Computed values

Ta8Ru3Zn (P4/mmm) (at 12 GPa) was studied in r²SCAN-L, where its calculated band gap equals 0.00 eV.
Within PBEsol, wurtzite MgO (P63mc) is found to have an average volume per atom of 11.8 Å³ per atom. When MgO (Fm-3m) is measured, the volume is 9.34 Å³/atom (diffraction).
Within r2SCAN, RuAl2 (I4/mmm) is found to have an average volume per atom of 13.7 Å³ per atom.
FeZrF6 (Fm-3m) was studied in r2SCAN, where its unit cell dimension a equals 8.109 Å, its ρ equals 3.252 g cm⁻³ and its mean NN distance equals 2.021 Å. Experiment gives it a = 8.086 Å (ordered ReO3 type, cubic, 298 K).
TiIrGa5 (P4/mmm) was studied in LDA, where its calculated band gap equals 0.00 eV.
Hf2Fe2In (P4/mbm) was studied in r2SCAN, where its density of states within about 0.2 eV of the Fermi energy equals 0.623 states/eV per atom, its spin polarization P close to the Fermi level equals -6.00 % and its maximum atom-resolved spin moment equals 2.226 μ_B.
CaIrAl4Si2 (P4/mmm) (+3.6% [100]/[001] shear strain) was studied in r2SCAN, where its mean NN distance equals 2.540 Å, its shortest bond length from Ca to its first coordination sphere equals 3.118 Å and its longest Ca–neighbour distance in the first coordination sphere equals 3.551 Å.
Within r2SCAN, TaCo5 (Cmmm) (magnetic ordering: ferromagnetic) is found to have a total magnetic moment per atom of 1.05 μB per atom.
Within HSE06, MgZnO2 (C2/m) (under biaxial strain of +3% in the (001) plane) is found to have a calculated band gap of 3.54 eV. In experiments on Mg0.5Zn0.5O (alloy), the band gap is 4.5 eV (film).
Bi8Te3 (R-3m) was studied in PET-OMAD-S (machine-learned potential), where its formation energy equals -0.11 eV atom⁻¹.
Ni5Al (Pmmn) was studied in EAM (force field), where its lowest ω_opt(Γ) (< 0 if imaginary) equals 87.67 cm⁻¹.
Zn8Ag (I4/mmm) was studied in PET-OMAD-S (machine-learned potential), where its average volume per atom equals 14.3 Å³ per atom.
Within PBEsol, FePtNi4 (C2/m) is found to have a unit cell dimension a of 7.954 Å, a lattice parameter b of 3.561 Å, a c of 5.086 Å, a ρ of 11.81 g cm⁻³, a mean NN distance of 2.479 Å and a lattice parameter β (conventional cell) of 108.6 °.
Zr2GePTe2 (P-4m2) was studied in r²SCAN+D3(BJ), where its density of states within about 0.2 eV of the Fermi energy equals 0.233 states/eV per atom.
Ba2InO4 (I4/mmm) was studied in r²SCAN+D4, where its calculated band gap equals 0.00 eV.
chlorothiazide form I (C7H6ClN3O4S2) (under biaxial strain of +0.5% in the (001) plane) was studied in r²SCAN+D3(BJ) (remark: doubtful), where its directional harmonic mean hole mass ⟨1/mh*⟩⁻¹ equals 5.707 m0.
Within PBEsol, YZnAl (P6_3/mmc) (-3.6% (0001) biaxial strain, out-of-plane dimension fixed) (remark: doubtful: the average over energy may be far from the value at the Fermi level itself, and can even change the other way) is found to have a density of states within about 0.2 eV of the Fermi energy of 0.568 states/eV per atom.
Ba3SrMg4 (P4/mmm) was studied in HSE06 (remark: doubtful: it includes the strain energy of another functional's geometry), where its formation energy equals -0.07 eV atom⁻¹.
HfZr5GaSb2 (Amm2) was studied in HSE06, where its calculated band gap equals 0.00 eV.
Mn2Co3Sn (P-3m1) was studied in SCAN (remark: doubtful: it includes the strain energy of another functional's geometry), where its formation energy equals -0.16 eV atom⁻¹.
Within PET-MAD-S 1.6 (machine-learned potential), Hf4RhCu (Cmmm) is found to have an average volume per atom of 18.5 Å³ per atom.
Within SevenNet-l3i5 (machine-learned potential), LiRu3C (Pm-3m) is found to have a bulk modulus B0 of 253 GPa.
BiInF6 (P-3) was studied in HSE06 (remark: doubtful: it relaxed to a cell whose proportions differ from the given one's by over 8%), where its configurational energy (R-3 ordering taken as zero) equals 7.151 meV per atom.
Within vdW-DF3-opt1, C4Cl6 (C2/m) is found to have a calculated band gap of 3.74 eV.
Nb2TiN3 (Immm) (under biaxial strain of -1.5% in the (100) plane) was studied in r²SCAN+D3(BJ), where its average volume per atom equals 10.0 Å³ per atom.
In4SbAs3Si4S4 (R3m) was studied in LDA, where its density of states within about 0.4 eV of the Fermi energy equals 0.081 states/eV per atom.
tetragonal CaTiO3 (I4/mcm) (+0.75% [100]/[001] shear strain) was studied in PBEsol, where its calculated lowest direct bandgap equals 2.368 eV. In experiments on unstrained CaTiO3 (orthorhombic perovskite, Pnma), the smallest direct gap is 3.5 eV (Gamma-Gamma, approximate).
Within r2SCAN, MgGa2S4 (R3m) (remark: doubtful) is found to have a directional harmonic mean hole mass ⟨1/mh*⟩⁻¹ of 0.851 m0.
A15 V3Al was studied in r2SCAN, where its formation energy equals -0.16 eV atom⁻¹.
Within MACE-MPA-0 (machine-learned potential), In2GaSbAs4 (I-42m) is found to have a lowest ω_opt(Γ) (< 0 if imaginary) of 43.49 cm⁻¹.
C4H7BrINS2 (Cc) (under 12 GPa) was studied in DSH, where its calculated lowest direct bandgap equals 3.880 eV.
Within PBEsol, Zr3Co2Sn3 (P-62m) is found to have an average volume per atom of 18.5 Å³ per atom.